First-principles data

Task: estimate the DFT-PBEsol result for Li3Sb [Fm-3m] (on the lattice of Li3Bi).
Answer: theoretical band gap 0.68 eV
Experiment gives unstrained Li3Sb (β, Fm-3m) a band gap of 1.25 eV.

Task: estimate the vdW-DF-cx result for GeBiSbTe4 [I-4m2, #119].
Answer: theoretical band gap 0.00 eV
Measurements on GeBiSbTe4 (trigonal, R-3m) find a band gap of 0.2 eV.

Task: estimate the hybrid DFT (HSE06) result for Mg2CdZnO4 [Cm].
Answer: theoretical band gap 2.39 eV

Task: estimate the HSE06@PBE result for Zr2PbBaO6 [Pmm2, #25] (+3% biaxial strain in (001), no Poisson relaxation).
Answer: theoretical band gap 4.64 eV

Task: estimate the SCAN result for Al2TeSe [R3m].
Answer: theoretical band gap 1.12 eV

Task: estimate the DFT-PBE result for WVN2 [Pmm2, #25] (under 10 GPa pressure).
Answer: theoretical band gap 0.00 eV

Task: estimate the SCAN result for Al2MgCGe [P3m1, #156] (under 1.5 GPa pressure).
Answer: theoretical band gap 0.00 eV

Task: estimate the DFT-PBE result for Sn2Au3Ni3 [Pm, #6] (in the Ni3Cu3Sn2 lattice).
Answer: theoretical band gap 0.00 eV

Task: estimate the DFT (LDA) result for Ru2WTa [Pmmm, #47] (under 15 GPa pressure).
Answer: theoretical band gap 0.00 eV

Q: What does MS2 give for HfCdCu2O4 [I4mm, #107]?
A: The theoretical band gap is 0.00 eV.

Task: estimate the rev-vdW-DF2 result for ordered Sb2Se1.5Te1.5 [P2/m, #10].
Answer: theoretical band gap 0.00 eV
Experimentally, Sb2Se1.5Te1.5 (alloy) has an optical gap of 0.09 eV (optical properties).

Q: What does DFT-PBE give for TiSiO4 (titanium orthosilicate) [I-4, #82] (under biaxial strain of +1% in the (110) plane)?
A: The theoretical band gap is 3.92 eV.

Q: What does PBE0 give for CuPt-ordered GaP0.5As0.5 [R3m, #160]?
A: The theoretical band gap is 2.29 eV.
As measured, GaP0.5As0.5 (alloy, F-43m) has a band gap of 2.0 eV (300 K).

Q: What does DFT (LDA) give for Sn2AsI [Pmc21, #26] (uniaxial strain ∥ [001]: -1.6%)?
A: The theoretical band gap is 0.00 eV.

Q: What does LDA+SOC give for cubic perovskite barium iridium trioxide?
A: The theoretical band gap is 0.00 eV.
Measurements on BaIrO3 (9R, C2/m) find an optical gap of 0.15 eV (single crystal, approximate, gap opening below the 180 K magnetic transition).

Task: estimate the PBE+D3(BJ) result for trigonal indium sulphide [P-3m1, #164].
Answer: theoretical band gap 0.52 eV
When In2S3 (γ, P-3m1) is measured, the optical gap is 1.88 eV (300 K, As-doped, absorption).